DFT results

PBE+D3(BJ) gives PdNb2S3Se3 (space group #8) a volume of 19.8 Å³ per atom.
PET-OMAD-S (machine-learned potential) gives Ta2O5 (space group Pmmn) (remark: doubtful) a volume of 13.8 Å³ per atom. In the lab, Ta2O5 (Pmmm) shows a volume of 12.73 Å³/atom (diffraction).
PBE predicts that La2HfZrO7 (space group #74) has a volume of 14.5 Å³ per atom.
MACE-MPA-0+D3(BJ) (machine-learned potential) predicts that zinc-blende GaP has a volume of 20.2 Å³ per atom. In the lab, GaP (F-43m) shows a volume of 20.24 Å³/atom (diffraction).
r2SCAN gives HfTiO4 (space group #13) a volume of 11.1 Å³ per atom.
PET-OMat-S (machine-learned potential) predicts that TiNbCo6 (space group P4/mmm) has a volume of 11.8 Å³ per atom.
PBEsol predicts that WP2 (space group #12) has a volume of 14.4 Å³ per atom. When it is measured, the volume is 14.60 Å³/atom (diffraction).
PET-OMat-S (machine-learned potential) predicts that antifluorite Na2Se has a volume of 26.8 Å³ per atom. Experimentally, it has a volume of 26.31 Å³/atom (diffraction).
MACE-MPA-0 (machine-learned potential) predicts that Cd2AsCl (space group #156) (remark: doubtful: it relaxed to a cell whose proportions differ from the given one's by over 8%) has a volume of 31.9 Å³ per atom.
SevenNet-0+D3(BJ) (machine-learned potential) predicts that Ga2AlInO6 (space group R3) has a volume of 10.2 Å³ per atom.
PBEsol gives HfZrTi2O8 (space group C222) a volume of 12.7 Å³ per atom.
PET-OMat-S (machine-learned potential) predicts that Pb3Sn2Se5 (space group #12) has a volume of 29.1 Å³ per atom.
LDA gives AlGa3As4 (space group #8) a volume of 22.3 Å³ per atom.
LDA gives orthorhombic NiGe a volume of 12.7 Å³ per atom. In experiments on NiGe (Pnma), the volume is 13.40 Å³/atom (diffraction).
MACE-MPA-0 (machine-learned potential) predicts that ZrWO5 (space group #6) has a volume of 14.5 Å³ per atom.
PET-OMat-S (machine-learned potential) predicts that MgCdCo4O8 (space group #216) has a volume of 10.2 Å³ per atom.
PBE+D3(BJ) gives WMoSTeSe2 (space group Pm) a volume of 20.5 Å³ per atom.
r2SCAN+D3(BJ) gives Bi3SbS2Te4 (space group #8) a volume of 31.3 Å³ per atom.
MACE-MPA-0 (machine-learned potential) gives MnFe3N (space group #166) a volume of 10.7 Å³ per atom.
WC predicts that BaSrTiVO6 (space group #47) has a volume of 11.9 Å³ per atom.
LDA gives AlIn3 (space group I4/mmm) a volume of 22.5 Å³ per atom.
SevenNet-l3i5 (machine-learned potential) predicts that NaAgO (space group F-43m) has a volume of 15.5 Å³ per atom. Experimentally, NaAgO (I-4m2) has a volume of 17.37 Å³/atom (diffraction).
PBE predicts that GaScPN (space group #119) has a volume of 14.9 Å³ per atom.
r2SCAN predicts that Hg2TiSe4 (space group #5) has a volume of 28.1 Å³ per atom.
PET-MAD-S 1.6+D3(BJ) (machine-learned potential) predicts that In2SeS (space group #156) has a volume of 27.7 Å³ per atom.
PET-OMat-S (machine-learned potential) gives CaY2Te3Se (space group #6) a volume of 33.1 Å³ per atom.
PBE+D3(BJ) predicts that Cd2AsI (space group #156) has a volume of 33.2 Å³ per atom.
SevenNet-0 (machine-learned potential) gives Zn2TeSe (space group #115) a volume of 26.5 Å³ per atom.
MACE-MPA-0 (machine-learned potential) gives Cs (space group #225) a volume of 132.7 Å³ per atom. When Cs (Im-3m) is measured, the volume is 111.66 Å³/atom (78 K, diffraction).
SevenNet-0 (machine-learned potential) predicts that FePtGa2 (space group #123) has a volume of 13.8 Å³ per atom.
r2SCAN predicts that RuB2 (space group #59) has a volume of 9.0 Å³ per atom. As measured, it has a volume of 8.97 Å³/atom (diffraction).
SevenNet-l3i5 (machine-learned potential) gives HfTi3O8 (space group I-42m) a volume of 10.4 Å³ per atom.